Computed values

RuAl2 (space group I4/mmm)
functional: MACE-MPA-0 (machine-learned potential)
C44: 144.7 GPa
ν_VRH: 0.233
longitudinal sound speed in the polycrystalline material: 7.240 km/s
v_t (polycrystal): 4.271 km/s
Θ_D (elastic): 587.6 K
observed: RuAl2 (orthorhombic TiSi2 type, Fddd): Debye temperature 520 K (ceramic, from elastic constants, ultrasonic pulse echo)